Computed values

Within PET-OMAD-S (machine-learned potential), Cu2CdCl4 (#111) is found to have a volume per atom of 23 Å3/atom.

Ti6SiAs (Pm-3) was studied in PET-MAD-S 1.6 (machine-learned potential), where its volume per atom equals 15 Å3/atom.

Within r2SCAN+D3(BJ), Ca2AsPS6 (#146) (biaxial ε∥ = +1%, (0001) plane) is found to have a volume per atom of 25 Å3/atom.

Within DFT (PBEsol), InSn (P4/mmm) (at 3 GPa) is found to have a volume per atom of 25 Å3/atom.

MgCd3Se4 (#12) was studied in OFR2, where its volume per atom equals 22 Å3/atom.

Within r2SCAN+SOC, B5P3Sb2 (#160) is found to have a volume per atom of 14 Å3/atom.

Within OFR2, WIr4Al5 (P4/mmm) is found to have a volume per atom of 14 Å3/atom.

rock-salt RbCl (Fm-3m) was studied in r2SCAN meta-GGA, where its volume per atom equals 36 Å3/atom. Experimentally, RbCl (Fm-3m) has a volume of 35.60 Å³/atom (diffraction).

Within SCAN, IrNi (R-3m) is found to have a volume per atom of 12 Å3/atom.

Within SOGGA, hexagonal cadmium selenide (-0.75% uniaxial deformation along [11-20]) is found to have a volume per atom of 28 Å3/atom. In experiments on unstrained CdSe (P63mc), the volume is 28.05 Å³/atom (diffraction).

Within r2SCAN+rVV10, Pt4GeSi (P4mm) is found to have a volume per atom of 15 Å3/atom.

Pd2RhIn3 (#164) was studied in DFT-LDA, where its volume per atom equals 16 Å3/atom.

Within r2SCAN meta-GGA, alpha-manganese selenide (#225) (remark: not the ground state) is found to have a volume per atom of 20 Å3/atom. Experiment gives MnSe (Fm-3m) a volume of 20.66 Å³/atom (diffraction).

Within HISS, MoNi2 (#191) is found to have a volume per atom of 12 Å3/atom.

MgLaCu2P2 (#164) was studied in HSEsol, where its volume per atom equals 17 Å3/atom.

Within DFT-LDA, Ti4N (#65) is found to have a volume per atom of 14 Å3/atom.